With GGA-PBEsol, we obtain for orthorhombic Ag3 Au1 [Pmmn] a volume of 16.7 Å³ per atom.
With r²SCAN, we obtain for Pt2Au [C2/c] a volume of 16.0 Å³ per atom.
Calculations on trigonal C1 La1 Li3 Se1 [P3m1] with PET-MAD-S 1.6+D3(BJ) (machine-learned potential) yield a volume of 15.4 Å³ per atom.
With MACE-MPA-0 (machine-learned potential), we obtain for monoclinic ordered Si0.5Ge0.2Sn0.3 [Cm] a volume of 24.8 Å³ per atom.
Experiment gives NiAl (Pm-3m) a volume of 11.96 Å³/atom (diffraction). With EAM (force field), we obtain for rhombohedral NiAl (nickel monoaluminide) [R-3m] a volume of 12.2 Å³ per atom.
With PET-OMat-S+D3(BJ) (machine-learned potential), we obtain for monoclinic Al1 Bi1 In1 P1 [Cm] a volume of 28.7 Å³ per atom.
With GGA-PBEsol, we obtain for monoclinic Cd1 Cu2 S3 Sn1 Te1 [Cm] a volume of 22.7 Å³ per atom.
With PET-OMat-S (machine-learned potential), we obtain for Hf2ZrW3N6 [P-6] a volume of 11.8 Å³ per atom.
Calculations on Zn5SSe2Te2 [Cm] with PET-OMat-S (machine-learned potential) yield a volume of 25.1 Å³ per atom.
Calculations on SnTi3O8 [P3m1] with GGA-PBE yield a volume of 26.0 Å³ per atom.
With MACE-MPA-0 (machine-learned potential), we obtain for tetragonal Hf1 O8 Ti2 Zr1 [I-4] a volume of 11.0 Å³ per atom.
Calculations on monoclinic ordered Ag2Se0.5Te0.5 [Pc] with PET-MAD-S 1.6 (machine-learned potential) (remark: doubtful) yield a volume of 22.0 Å³ per atom.
With MACE-MPA-0 (machine-learned potential), we obtain for rhombohedral ordered Si2.5Ge0.5N4 [R-3m] a volume of 8.7 Å³ per atom.
With SevenNet-0 (machine-learned potential), we obtain for rhombohedral Al1 O3 V1 [R-3] a volume of 9.7 Å³ per atom.
With SevenNet-l3i5+D3(BJ) (machine-learned potential), we obtain for orthorhombic Be2 F6 Zn1 [C222] a volume of 15.0 Å³ per atom.
With GGA-PBEsol, we obtain for tetragonal Ge1 Hf1 O8 Ti1 Zr1 [I-4] a volume of 10.4 Å³ per atom.
Measurements on KBiS2 (R-3m) find a volume of 27.18 Å³/atom (293 K, diffraction). Calculations on alpha-NaFeO2-type potassium bismuth sulfide with r²SCAN yield a volume of 27.3 Å³ per atom.
In experiments on LaFeGe3 (I4mm), the volume is 19.01 Å³/atom (295 K, diffraction). Calculations on LaFeGe3 [I4mm] with GGA-PBEsol yield a volume of 18.3 Å³ per atom.
Calculations on monoclinic Al1 As2 Ga3 P2 [Pm] with optB88-vdW yield a volume of 22.3 Å³ per atom.
With PET-OMat-S (machine-learned potential), we obtain for orthorhombic C5 Nb1 Ta3 Ti1 [Imm2] a volume of 11.1 Å³ per atom.
Experiment gives SnO2 (P42/mnm) a volume of 11.91 Å³/atom (diffraction). Calculations on trigonal SnO2 (tin dioxide) [P3121] with SevenNet-l3i5 (machine-learned potential) yield a volume of 18.0 Å³ per atom.
With PET-MAD-S 1.6 (machine-learned potential), we obtain for orthorhombic C2 Ge1 Re4 Si1 Y2 [Amm2] a volume of 15.7 Å³ per atom.
With PET-OMat-S (machine-learned potential), we obtain for orthorhombic C1 Ge1 Si1 Sn1 [Pmn21] a volume of 17.6 Å³ per atom.
With PET-OMAD-S+D3(BJ) (machine-learned potential), we obtain for rhombohedral ordered GaTe0.5Se0.5 [R3m] a volume of 25.3 Å³ per atom.